Simulation summary

PbCaTi2O6 [P4/mmm] | AM05+U | theoretical E_gap: 2.54 eV
Sr3Sn2O7 [No. 139] | HSE06 | theoretical E_gap: 3.91 eV
cubic SrTiO3, at 2 GPa | PBE | theoretical lowest direct bandgap: 2.222 eV [experiment: SrTiO3 (cubic perovskite, Pm-3m) at ambient pressure: smallest direct gap 3.75 eV]
Cu2ScGaO4 [Imm2] | PBEsol | average electron effective mass: 0.61 m_0
NbTeF2 [P4/mmm], +1.2% biaxial strain in the (001) plane | MACE-MPA-0 (machine-learned potential) | V/N: 23.3 Å³/atom
alpha-Si3N4 [P31c], -1% biaxial strain in the (11-20) plane | MACE-MPA-0 (machine-learned potential) | V/N: 10.5 Å³/atom [experiment: unstrained Si3N4 (P31c): volume 10.49 Å³/atom (diffraction)]
PtAg3Sn4 [No. 10] | vdW-DF2 | theoretical E_gap: 0.00 eV
W2PtSi5 [No. 123] | PW91 | theoretical E_gap: 0.00 eV